Nb3SbTe3 (P63/m, No. 176) by r2SCAN+rVV10 -> cell volume per atom 25.6 Å³ per atom
GaAlBr2Cl2 (Fmm2, No. 42) by r2SCAN+D4 -> cell volume per atom 30.5 Å³ per atom
Rb3LuGe3O9 (P63/mmc, No. 194) by r2SCAN -> cell volume per atom 18.9 Å³ per atom
CaYOs4 (F-43m) by r2SCAN -> cell volume per atom 17.9 Å³ per atom
BaPb2S3 (I4/mmm, No. 139) by r2SCAN+rVV10 -> cell volume per atom 28.4 Å³ per atom
Au4Sn5 (Imm2, No. 44) by r2SCAN+rVV10 -> cell volume per atom 23.8 Å³ per atom
Hf(CN2)2 (I4/mmm, No. 139) by r2SCAN -> cell volume per atom 10.9 Å³ per atom
TiTcAs2 (Pmc21) by r2SCAN -> cell volume per atom 16.2 Å³ per atom
Ni4Zn3Ge (Im-3m, No. 229) by r2SCAN -> cell volume per atom 11.7 Å³ per atom
ordered Zr0.5Ti0.5Se2 (P2/c, No. 13) by r2SCAN+rVV10 -> cell volume per atom 23.9 Å³ per atom; vs experiment: Zr0.5Ti0.5Se2 (P2/m): volume = 23.13 Å³/atom (diffraction)
Zn(ClO2)2 (C2, No. 5) by r2SCAN -> cell volume per atom 14.3 Å³ per atom
BCT-ZnO by r2SCAN -> cell volume per atom 12.3 Å³ per atom; vs experiment: ZnO (P63mc): volume = 11.80 Å³/atom (diffraction)
Si2O3Te (Ima2, No. 46) by r2SCAN -> cell volume per atom 21.0 Å³ per atom
K3V(O2)4 (I-42m, No. 121) by r2SCAN -> cell volume per atom 14.2 Å³ per atom
SrB2C2 (I4/mcm) by r2SCAN -> cell volume per atom 11.8 Å³ per atom
NiCN2 (P63/mmc) by r2SCAN -> cell volume per atom 9.8 Å³ per atom; vs experiment: volume = 9.98 Å³/atom (293 K, diffraction)